Calculated properties

| Compound | Symmetry | Functional | Average volume per atom [Å³/atom] | measured |
|---|---|---|---|---|
| CaZrS3 | R32 | DFT-PBE | 24.1 | - |
| epsilon-lutetium sulfide | - | PBEsol+D3 | 22.7 | - |
| In5AlGa2P3Sb5 | Pm | SevenNet-l3i5 (machine-learned potential) | 30.1 | - |
| B1 hafnium carbide | - | DFT-PBE | 12.3 | - |
| MoSi2-type Cr2Al | - | DFT-PBEsol | 12.2 | - |
| Zn10S6Te3Se | P1 | Stillinger-Weber (force field) | 22.8 | - |
| TiNbO4 | Cmmm | SevenNet-0 (machine-learned potential) | 11.5 | - |
| chalcopyrite magnesium silicon arsenide | - | WC | 23.8 | - |
| Pd3PtSiGe3 | Imm2 | DFT-r2SCAN | 15.4 | - |
| YH3O3 | P63/m | DFT (LDA) | 8.0 | volume = 8.59 Å³/atom (diffraction) |
| InGaAsSb | Pm | SevenNet-0 (machine-learned potential) | 29.8 | - |
| Cd8ZnHg3S2Se10 | P1 | DFT-PBE | 28.8 | - |
| TaW3 | Cmmm | DFT-PBEsol | 16.1 | - |
| cadmium germanium nitride | P3m1 | DFT-PBEsol | 13.4 | - |
| BST50 | P4/mmm | rigid-ion Morse (force field) | 12.4 | - |
| BiRuO3 | R3c | DFT-PBE | 12.3 | - |